Simulation summary

| crystal | symmetry | system | experiment | method | result |
|---|---|---|---|---|---|
| cubic BN | - | r2SCAN-optimized structure | electronic permittivity 4.5 (cubic, 300 K) | r2SCAN with independent particles and G0W0's gap | ε<sub>inf</sub> 3.99 |
| α-Pt<sub>2</sub>Si | - | r2SCAN-optimized structure | - | RPA | cohesive energy 5.87 eV/atom |
| TiRh | P4/mmm | - | - | SCAN | μ<sub>spin</sub>(Ti) 0.00 μ_B |
| Eu<sub>2</sub>ZnGe<sub>2</sub>OS<sub>6</sub> | P-42<sub>1</sub>m | - | a = 9.397, c = 6.159 Å (powder XRD) | rev-vdW-DF2 | unit-cell edge length a 9.343 Å; cell parameter along the c axis 6.107 Å |